Calculated properties

Formula & Symmetry & Case & observed & Functional & Remark & Result \\
\hline
BaFe$_2$ZrO$_6$ & P4/mmm & - & - & PW91 & doubtful: it includes the strain energy of another functional's geometry & formation energy -2.07 eV per atom \\
KF & Fm$\bar{3}$m & - & volume = 19.11 Å³/atom (diffraction) & LDA & - & volume 17.2 Å³ per atom \\
Sr$_2$Hg$_4$CdSn & R$\bar{3}$m & - & - & PET-OMAD-S (machine-learned potential) & without LO-TO splitting & highest zone-center phonon frequency 125 cm⁻¹ \\
CdFe$_2$O$_4$ & I4$_1$/amd & ε$_{biax}$ = +2% in the (001) plane & unstrained CdFe2O4 (spinel, Fd-3m): density = 5.76 g/cm³ (X-ray density) & GGA-PBEsol & - & lattice constant a 6.146 Å; lattice constant c 8.683 Å; density 5.834 g/cm³; mean distance to the nearest neighbour 2.034 Å; shortest distance from Fe to its first shell of neighbours 2.013 Å; longest distance from Fe to its first shell of neighbours 2.048 Å \\